Compound  Symmetry  System  Functional  Remark  Highest zone-center phonon frequency [cm-1]  experimental value
CaYIr4  F-43m  +3% biaxial strain in the (001) plane, other dimensions held  HISS  doubtful: this method may have relaxed the cell to another structure than the given one; without LO-TO splitting  222  -
In₃GaAl₂P₆  P4̄m2  -  DFT-r2SCAN  without LO-TO splitting  446  -
KRb₃AuICl₂  Pm  -  r2SCAN+D3(BJ)-ATM  without LO-TO splitting  137  -
bismuth sulfobromide  P3m1  -  HSE06+D3  without LO-TO splitting  261  BiSBr (Pnma): highest zone-centre phonon = 286.7 cm⁻¹ (Raman spectroscopy)
AgRhS2  R-3m  -  SevenNet-l3i5 (machine-learned potential)  without LO-TO splitting  372  -
MgO2  Pa-3  -4.5% biaxial strain in the (001) plane, other dimensions held  optB88-vdW  without LO-TO splitting  903  -
In₂GaN₃  P3̄m1  (0001)-plane biaxial strain: -1%  DFT-PBEsol  without LO-TO splitting  571  -
ordered Hg₀.₅Zn₀.₅Te  R3m  -  DFT-PBEsol  without LO-TO splitting  173  -